{"formula": "tetragonal Ba3Mo2O5N2", "sg": "I4/mmm", "xc": "r²SCAN", "calculated direct gap Eg^dir [eV]": 0.77}
{"formula": "CsCuThTe3", "sg": "Cmcm", "xc": "HSE06", "calculated direct gap Eg^dir [eV]": 1.81}
{"formula": "monoclinic barium copper tungsten oxide Ba2CuWO6", "sg": "C2/c", "xc": "r²SCAN", "calculated direct gap Eg^dir [eV]": 1.16}
{"formula": "tetragonal lead iron oxide Pb2Fe2O5", "sg": "P4mm", "xc": "r2SCAN+U", "calculated direct gap Eg^dir [eV]": 1.88}
{"formula": "RbNaZn2P2", "sg": "P-3m1", "xc": "LAK", "calculated direct gap Eg^dir [eV]": 1.53}
{"formula": "BeCoSiO4", "sg": "I-4", "xc": "r2SCAN+U", "calculated direct gap Eg^dir [eV]": 3.90}
{"formula": "tetragonal perovskite lead titanium oxide", "expt.": "density 7.9 g/cm³ (single crystal)", "xc": "HSE06", "calculated direct gap Eg^dir [eV]": 3.96, "ρ [g/cc]": 7.41, "formation energy ΔEcp relative to the most competing phases [meV/atom]": -15}
{"formula": "cubic calcium carbide Ca2C", "sg": "Fm-3m", "xc": "HSE06", "calculated direct gap Eg^dir [eV]": 0.82}
{"formula": "hexagonal lithium lead aluminum fluoride LiPbAlF6", "sg": "P6322", "xc": "r²SCAN", "calculated direct gap Eg^dir [eV]": 6.03}
{"formula": "TaTcO4Cl4", "sg": "Cmm2", "xc": "r2SCAN+rVV10", "calculated direct gap Eg^dir [eV]": 1.37}
{"formula": "triclinic cesium vanadium selenide CsVSe2", "sg": "P-1", "xc": "HSE06", "calculated direct gap Eg^dir [eV]": 1.77}
{"formula": "tetragonal Na2CdGeSe4", "sg": "I-4", "xc": "r2SCAN+rVV10", "calculated direct gap Eg^dir [eV]": 2.02}
{"formula": "Fe8O9", "sg": "P-3", "xc": "r2SCAN+U", "calculated direct gap Eg^dir [eV]": 1.29}
{"formula": "monoclinic potassium copper thorium sulfide K2Cu2ThS4", "sg": "C2/m", "expt.": "band gap 2.17 eV (optical measurement)", "xc": "HSE06", "calculated direct gap Eg^dir [eV]": 1.95}
{"formula": "trigonal rubidium lithium aluminum fluoride Rb2LiAlF6", "sg": "P-3m1", "xc": "HSE06", "calculated direct gap Eg^dir [eV]": 9.43}
{"formula": "cubic Sr3SbBr3", "sg": "Pm-3m", "xc": "HSEsol", "calculated direct gap Eg^dir [eV]": 2.14, "calculated band gap including spin-orbit coupling [eV]": 1.96, "ρ [g/cc]": 4.03, "formation energy ΔEcp relative to the most competing phases [meV/atom]": 9}
{"formula": "BaLa2O4", "sg": "P63/mmc", "xc": "r²SCAN", "calculated direct gap Eg^dir [eV]": 3.77}
{"formula": "tetragonal cesium lithium chloride CsLiCl2", "sg": "P4/nmm", "xc": "HSE06", "calculated direct gap Eg^dir [eV]": 6.72}
{"formula": "Ir2SbAsTe2", "sg": "P21", "xc": "HSE06", "calculated direct gap Eg^dir [eV]": 1.60}
{"formula": "monoclinic FeBr2·2H2O", "sg": "C2/m", "xc": "r2SCAN+rVV10", "calculated direct gap Eg^dir [eV]": 1.14}
{"formula": "tetragonal Ca3BeON2", "sg": "P4/mmm", "xc": "HSE06", "calculated direct gap Eg^dir [eV]": 2.37}
{"formula": "MnInAlSe4", "sg": "I-4", "xc": "HSE06", "calculated direct gap Eg^dir [eV]": 2.52}
{"formula": "triclinic chromium vanadium oxide CrV4O6", "sg": "P1", "xc": "HSE06", "calculated direct gap Eg^dir [eV]": 1.55, "ρ [g/cc]": 5.30}
{"formula": "monoclinic thallium antimony disulfide", "sg": "P21/c", "expt.": "TlSbS2 (P-1): smallest direct gap 1.69 eV (300 K, reflectivity)", "xc": "r²SCAN", "calculated direct gap Eg^dir [eV]": 1.78}